B2 CdAu | PBEsol | ΔHf -0.18 eV atom⁻¹; vs expt.: formation enthalpy = -37.8 kJ/mol
Zr4HfC4 (113) surface [P-1] | r²SCAN | vacuum work function 3.35 eV
CdI2-type GeTe2 (11-22) surface | r2SCAN+rVV10 (remark: perhaps lowered by a distortion) | surface energy per unit area 0.21 J/m^2
MgGeAs2 [I-42d] | PBEsol | volume per atom 24.6 Å³/atom
HfRa4O6 [R-3c] | HSE06 | theoretical minimum direct band gap 3.72 eV
Cd3BeS4 [I-42m] | HSE06+D3 | theoretical band gap 2.82 eV
Ag3Sb4Te8 [C2/m], (11-1) surface | r2SCAN+rVV10 | surface energy per unit area 0.37 J/m^2
Ti2Si (112) surface [I4/mcm] | PBEsol | surface energy per unit area 2.43 J/m^2
ZnGaSbTe [R3m], elements: metals | r2SCAN+rVV10 | minimum swap energy ΔE_swap over pairs of unlike atoms 0.51 eV
Fe4P7O24 [P-1] | r2SCAN+U | calculated density 3.09 g/cm3 | decomposition energy (negative if stable) 29 meV/atom
RuBiO5 [P1] | r2SCAN+rVV10 | volume per atom 15.8 Å³/atom
LiNbWO6 [P-421m] | HSE06 | volume per atom 11.3 Å³/atom; vs expt.: volume = 11.29 Å³/atom (diffraction)
TaFe4Ir [P3m1] | r²SCAN | shear modulus 81 GPa | Young modulus 214 GPa
Hf4BN2 [Cmcm], (130) surface | PBEsol | vacuum work function 3.63 eV
BaRbPS4 [Pnma] | HSE06 | theoretical band gap 3.38 eV
Al2MgLi3 [P2_1/m] | r2SCAN+rVV10 | Wulff shape elongation 1.1 | equilibrium crystal shape (ECS) flatness 1.06 | dominant facet family's share of the equilibrium crystal shape (ECS) area 16 % | area-weighted mean surface energy from the Wulff construction 0.85 J/m^2 | formation energy of a 5-nanometer particle 0.012 eV atom⁻¹ | ECS sphericity 0.95